Experiment gives NiSi (Pnma) a band gap of 0 eV (a metal, no gap). We ran r2SCAN on B20 NiSi and found that its theoretical energy gap is 0.00 eV.
When BaLaSn<sub>2</sub>O<sub>6</sub> in No. 155 (at 12 GPa) is calculated with CHGNet 0.3.0 (machine-learned potential), the volume per atom is 13.7 Å³/atom.
We ran revPBE+D3(BJ) on Al<sub>6</sub>N<sub>3</sub>PAs<sub>2</sub> in No. 8 (-1.5% uniaxial strain along [001]) and found that its elastic strain energy is 1.108 meV per atom and its σ<sub>uniaxial</sub> (tensile > 0) is -1.604 GPa.
We ran PBE on NbWV2O8 in Cmm2 (-2.4% biaxial strain in the (100) plane) and found that its total magnetic moment per atom is 0.19 μ_B/atom.
Measurements on TiO2 (TiO2(B)) find a band gap of 3.0 eV (n-type). When TiO<sub>2</sub> in No. 152 (+1% biaxial strain in the (0001) plane) is calculated with vdW-DF-C09, the theoretical energy gap is 3.40 eV.
When Mg4S3Te in Pm is calculated with PW91, the hole conductivity effective mass (directional harmonic mean) is 0.671 mₑ.
We ran PET-MAD-S 1.6 (machine-learned potential) on CsTlAs<sub>2</sub>F<sub>12</sub> in No. 2 and found that its lowest ω<sub>opt</sub>(Γ) (< 0 if imaginary) is 33.38 1/cm.
When ReWSe<sub>4</sub> in No. 187 is calculated with PBE+D3(BJ), the total magnetic moment per atom is 0.06 μ_B/atom.